[DFT-PBEsol] R8 silicon [#148] (remark: without LO-TO splitting): highest optical phonon frequency at Γ = 485 cm^-1 [measured: Si (Fd-3m): highest zone-centre phonon = 520.9 cm⁻¹ (Raman)]
[GW (G0W0 from PBE)] InAlO3 [P63/mmc]: computed bandgap energy = 4.1 eV
[PET-OMat-S+D3(BJ) (machine-learned potential)] cubic double perovskite BYNO, -0.75% axial strain in the [111] direction: strain energy per atom = 0.458 meV atom⁻¹, uniaxial stress (tension positive) = -1.307 GPa
[HSE06@PBE] GeSi₃O₈ [#65], under biaxial strain of -1.5% in the (001) plane: computed lowest direct band-gap energy E_dir = 6.138 eV
[DFT-PBEsol] Co5Pd2 [C2/m], +1.5% biaxial strain in the (100) plane: longest center-to-vertex distance in the Co coordination polyhedron = 2.824 Å, lattice strain Δd/d_0 of the (100) planes = -1.145 %
[DFT-PBEsol] Tl2OsBr6 [Fm-3m], on the lattice of K2OsBr6: average nearest-neighbour interatomic distance = 2.720 Å, ⟨d⟩ from the Tl site to its 12 NNs = 3.609 Å
[DFT (LDA)] Pb₄C₃Ge [#156]: volume = 20 A^3/atom
[PBE+D3(BJ)] Sb2Te3 [R-3m], -1% biaxial strain in the (0001) plane: strain energy per atom = 1.447 meV atom⁻¹, mean biaxial stress (tension positive) = -0.733 GPa
[DFT-r2SCAN] IrAgCuIn [#47]: lattice parameter along the a axis = 3.833 Å, b lattice parameter = 3.935 Å, lattice parameter c = 4.163 Å, D_calc = 12.65 g/cm3, average nearest-neighbour interatomic distance = 2.747 Å, distance from iridium to the closest atom in its first coordination shell = 2.747 Å
[r2SCAN+rVV10] bcc cobalt (remark: doubtful: the cell is unstable against strain in DFT): Voigt–Reuss–Hill shear modulus = 104.2 GPa, polycrystalline Young's modulus (Hill) = 268.6 GPa, elastic modulus C11 = 284.4 GPa, elastic modulus C12 = 176.7 GPa, elastic modulus C44 = 161.6 GPa [measured: Co (P63/mmc): shear modulus = 75 GPa, Young's modulus = 211 GPa (in tension)]
[DFT-PBEsol] Ni4SiGe3 [Pm], +1% uniaxial strain along [001]: longest center-to-vertex distance in the Si coordination polyhedron = 2.437 Å, mean transverse strain ε_trans = -0.318 %
[PBE+U] CrOBr (chromium oxybromide), two-dimensional crystal: E_vac − E_VBM = 6.2 eV
[DFT-PBE] Ti2Ga [P63/mmc], +2% uniaxial strain along [11-20]: lattice parameter along the a axis = 4.524 Å, lattice parameter c = 5.453 Å, D_calc = 5.608 g/cm3, average nearest-neighbour interatomic distance = 2.653 Å, distance from titanium to the closest atom in its first coordination shell = 2.616 Å, longest center-to-vertex distance in the Ti coordination polyhedron = 2.985 Å [measured: unstrained Ti2Ga (NiAs type, P63/mmc): a = 4.51 Å]
[DFT-PBE] Rb₂PtF₆ (rubidium hexafluoroplatinate(IV)) [#164], [112̄0], [11̄00] shear strain component = +0.75% (remark: without LO-TO splitting): highest optical phonon frequency at Γ = 550 cm^-1
[MEAM (force field)] CoAl [R-3m], +1% biaxial strain in the (0001) plane (remark: doubtful: it relaxed to a cell whose proportions differ from the given one's by over 8%): volume = 13 A^3/atom
[DFT-PBE] CdAlGaS₄ [#82], under biaxial strain of -3% in the (110) plane: electron effective mass m* = 0.26 m_e